Compound & Space group & Case & Functional & Volume [Å³/atom] & observed \\
\hline
LaRhAs & I4_1md, No. 109 & -1.5% (001) biaxial strain & PET-OMat-S (machine-learned potential) & 22 & unstrained LaRhAs (I41md): volume 21.84 Å³/atom (diffraction) \\
Ir3Au & Cmmm, No. 65 & - & HSE & 15 & - \\
ZrRu2Ge & P4/mmm & - & GAM & 15 & - \\
CdHg2S2Se & Cmc2_1, No. 36 & - & GGA-PBEsol & 26 & - \\
ScIn2AlN4 & R3m, No. 160 & +2% (0001) biaxial strain & r²SCAN & 12 & - \\
Mo2IrNi & P4/mmm, No. 123 & - & LDA & 13 & - \\
GeSi3 & Cmcm, No. 63 & -1.5% (001) biaxial strain & GFN1-xTB (tight binding) & 22 & - \\
LiZn2GaS4 & I-42m, No. 121 & - & MACE-MPA-0 (machine-learned potential) & 20 & - \\